DFT results

[Stillinger-Weber (force field)] ordered Cd₀.₂Zn₀.₈Se₀.₆Te₀.₄ [R3m, rhombohedral]: atomic volume = 25.8 A^3/atom
[PBE] Lu-Au-Cd compound Lu₆AuCd [Pm-3, cubic], P = 2 GPa: atomic volume = 25.0 A^3/atom
[SevenNet-0 (machine-learned potential)] ScLaO₃ (scandium lanthanum oxide) [R3c, rhombohedral]: atomic volume = 13.8 A^3/atom; vs lab value: ScLaO3 (Pnma): volume = 13.31 Å³/atom (diffraction)
[LDA] Al₇P₆As [R3m, rhombohedral]: atomic volume = 20.5 A^3/atom